DFT results

We ran DFT-LDA on the (10-10) surface of MnFeTe2 (P-3m1) (10.6 Å film) and found that its electronic DOS in a window of about ±0.2 eV centered on the Fermi energy is 0.842 states/eV per atom, its spin polarization near E_F is -20.02 % and its largest atomic spin magnetic moment is 3.380 Bohr magnetons.
Experimentally, bulk GaSe (P63/mmc) has a smallest direct gap of 1.97 eV (powder, diffuse reflectance). When a nanosheet of 2H beta-GaSe (2 monolayers) is calculated with HSE06@PBE, the theoretical minimum direct energy gap is 2.311 eV.
We ran DFT (r2SCAN) on TaNbAl6 (C2/m) and found that its electronic DOS in a window of about ±0.2 eV centered on the Fermi energy is 0.121 states/eV per atom.
We ran DFT-LDA on a nanosheet of Bi5SbTe8Se (remark: doubtful: it includes the strain energy of another functional's geometry) and found that its mixing enthalpy ΔH_mix with respect to Bi5SbTe9 and Bi5SbSe9 in the same 2D structure is 6.720 meV/atom.
We ran DFT (PBE) on the neutral point defect V_{Ce} in ZnAgCeAs2 (P3m1) (30-atom simulation cell, with respect to the elemental phases) and found that its defect formation energy is 2.89 eV.
We ran DFT (PBEsol) on the point defect Si_{Al} in AlCsO2 (I41/amd) (-1% biaxial strain in the (001) plane, 1/8 doping) and found that its unit-cell parameter a is 5.685 Å, its unit-cell parameter c is 8.190 Å, its doped-site bond distance d_avg, averaged over the 4 nearest neighbours is 1.645 Å and its change in average atomic volume is -0.506 %.
We ran DFT (PBEsol) on a neutral B vacancy in Ni2B (I4/mcm) (24-atom cell) and found that its average outward relaxation of the first-neighbor shell around the defect is -0.002 Å and its maximum change in position of a host atom is 0.035 Å.
We ran DFT (PBE) on the point defect Pt_{Pd} in ThCr2Si2-type Pd2LaAs2 (1-in-10 replacement) and found that its electronic DOS in a window of about ±0.4 eV centered on the Fermi energy is 0.379 states/eV per atom.
In experiments on InP (F-43m), the formation enthalpy is -88.7 kJ/mol, or -0.46 eV/atom (298 K). When rock-salt InP (Fm-3m) is calculated with rSCAN (remark: doubtful: it includes the strain energy of another functional's geometry), the formation energy from the elements is -0.10 eV per atom.
When the point defect C_{N} (site 3 of 6) in Al2Ga3InN6 (P3m1) (1-in-18 replacement) is calculated with DFT (PBE) (remark: doubtful: the moment doesn't fit the electron count, so bands are partly filled on this k-mesh), the total magnetic moment per cell is 0.751 Bohr magnetons and the largest atomic spin magnetic moment is 0.193 Bohr magnetons.
When In5PAs4 (R3m) is calculated with DFT (PBEsol), the bulk modulus is 58 GPa.
We ran DFT (r2SCAN) on the neutral point defect V_{Ta} (site 2 of 3) in TaSrNO2 (C2/m) (simulation box of 40 atoms) and found that its largest atomic spin magnetic moment is 0.889 Bohr magnetons.
When a neutral Hf-on-V antisite in HfVH4 (R-3m) (24-atom cell) is calculated with DFT (PBE), the spin polarization near E_F is 5.26 %.
When AlGa2PAs2 (P3m1) is calculated with DFT (PBE), the formation energy from the elements is -0.41 eV per atom.
When the (10-10) surface of MoCrC2 (P-3m1) (7.3 Å film) is calculated with DFT (PBEsol) (remark: doubtful), the electronic DOS in a window of about ±0.2 eV centered on the Fermi energy is 0.537 states/eV per atom.
When the (100) surface of PdNiGeSi (Pmn21) (3.5 Å film) is calculated with DFT (PBE), the γ_surf is 1.13 J/m².
When a nanosheet of Be2PI (R3m) (1-layer slab) is calculated with PBE+D3(BJ) (remark: doubtful), the ionization potential (IP) is 5.24 eV.
We ran DFT (r2SCAN) on L12 Ni3Pt (111) (10.6 Å thick film) (remark: doubtful: it includes the strain energy of another functional's geometry) and found that its γ_surf is 1.84 J/m².
When a sheet of InGaSeTe is calculated with DFT (PBEsol) (remark: doubtful), the ionization potential (IP) is 4.90 eV.
We ran DFT (PBEsol) on the (11-20) surface of CdZnSSe (P3m1) (6.0 Å film) and found that its EA is 3.88 eV.
When Nb3As (Pm-3n) is calculated with DFT (r2SCAN), the electronic DOS in a window of about ±0.4 eV centered on the Fermi energy is 0.649 states/eV per atom.
When the (001) surface of CoWP (Pnma) (13.4 Å film) is calculated with DFT (PBEsol), the mean nearest-neighbour (NN) spacing is 2.240 Å, the slab thickness between the outermost nuclei is 12.10 Å and the separation of the closest pair of atoms is 2.145 Å.
We ran DFT (PBE) on CuS2 (100) (Pnnm) (7.1 Å thick film) and found that its vacuum work function is 5.12 eV.
When the (11-20) surface of InGaAs2 (P3m1) (4.1 Å film) is calculated with DFT (PBEsol), the mean nearest-neighbour (NN) spacing is 2.447 Å, the slab thickness between the outermost nuclei is 2.784 Å and the separation of the closest pair of atoms is 2.399 Å.